r2SCAN meta-GGA predicts that NiAg (space group I4_1/amd, no. 141) has a density of electronic states g(E) within roughly 0.2 eV on either side of the Fermi level of 1.006 states/eV per atom, a Fermi-surface average of vF of 2.654 10⁵ m/s, a spin polarisation in the vicinity of the Fermi level of -70.02 % and a largest atomic spin magnetic moment of 0.602 μB. DFT (PBEsol) gives β-NiZn (space group Pm-3m) (on the lattice of NiAl) a density of electronic states g(E) within roughly 0.2 eV on either side of the Fermi level of 0.586 states/eV per atom, a Fermi-surface average of vF of 4.473 10⁵ m/s and a largest atomic spin magnetic moment of 0.000 μB. DFT (PBEsol) gives TiTaAl2 (space group I4/mmm, no. 139) a density of electronic states g(E) within roughly 0.2 eV on either side of the Fermi level of 0.618 states/eV per atom, a Fermi-surface average of vF of 4.401 10⁵ m/s, a shear modulus (VRH average) of 73.48 GPa, an E_Hill of 188.4 GPa, an elastic modulus C11 of 188.5 GPa and an elastic modulus C12 of 143.1 GPa. DFT (PBEsol) gives MoAg (space group Pmma, no. 51) a density of electronic states g(E) within roughly 0.2 eV on either side of the Fermi level of 0.823 states/eV per atom, a Fermi-surface average of vF of 3.865 10⁵ m/s, a direction-averaged Drude plasma frequency of 5.345 eV and a bulk resistivity × MFP, directional mean of 8.327 10⁻¹⁶ Ω m². DFT-LDA predicts that NiAs-type PtSb (space group P6_3/mmc, no. 194) has a density of electronic states g(E) within roughly 0.2 eV on either side of the Fermi level of 0.443 states/eV per atom and a Fermi-surface average of vF of 7.846 10⁵ m/s. DFT (PBEsol) gives cubic TaC (+1.6% biaxial strain in the (001) plane, other dimensions held) a density of electronic states g(E) within roughly 0.2 eV on either side of the Fermi level of 0.324 states/eV per atom, a Fermi-surface average of vF of 9.370 10⁵ m/s, a direction-averaged Drude plasma frequency of 8.129 eV, a ħω_p,ab of 8.114 eV, an intraband plasma frequency ωp (E ∥ c) of 8.160 eV and a bulk resistivity × MFP, directional mean of 7.056 10⁻¹⁶ Ω m². Experiment gives unstrained TaC (Fm-3m) a plasma energy of 7.9 eV (fit to optical phase data). revPBE gives ordered Ta0.75Nb0.25C (space group P4/mmm, no. 123) a density of electronic states g(E) within roughly 0.2 eV on either side of the Fermi level of 0.308 states/eV per atom. DFT-LDA predicts that fluorite-type LaH2 (space group Fm-3m) (at 5 GPa) has a density of electronic states g(E) within roughly 0.2 eV on either side of the Fermi level of 0.298 states/eV per atom, a Fermi-surface average of vF of 5.350 10⁵ m/s, a direction-averaged Drude plasma frequency of 4.184 eV and a bulk resistivity × MFP, directional mean of 15.70 10⁻¹⁶ Ω m². In experiments on LaH2 (Fm-3m), the plasma energy is 3.88 eV (film, ellipsometry).